Simulation summary

Compound; Symmetry; Case; Theory; Remark; Volume [Å³/atom]; measured
Hg₂NBr; R3m; under 2 GPa; r²SCAN; -; 23.2; -
Na₂BiNbO₆; R3; -; vdW-DF-C09; -; 12.8; -
Fe₄Co; Fmmm; uniaxial strain ∥ [010]: -2%; MACE-MPA-0 (machine-learned potential); -; 11.7; -
Ga₂AlAsSb₂; P3m1; +1.5% (0001) biaxial strain; r²SCAN; -; 27.6; -
ScInAlN3; P3m1; -; GGA-PBEsol; -; 10.7; -
Hg₂SSe; P6₃mc; -; GGA-PBE; -; 28.9; -
WSn₂; P6₂22; -; GGA-PBE; -; 19.9; -
LiNbSe₃; C2/m; -; SevenNet-l3i5 (machine-learned potential); doubtful: it relaxed to a cell whose proportions differ from the given one's by over 8%; 23.8; -
Sc2CdSnO6; P-6m2; -; GGA-PBEsol; -; 13.2; -
Tb₃Ni₂Tl₂P₄; P3̄m1; -; GGA-PBE; -; 21.8; -
Ba₃ZrPbSnO₉; Amm2; -; SevenNet-l3i5 (machine-learned potential); -; 15.5; -
SnSe; F-43m; -; r²SCAN+rVV10; -; 37.3; SnSe (Fm-3m): volume = 27.27 Å³/atom (diffraction)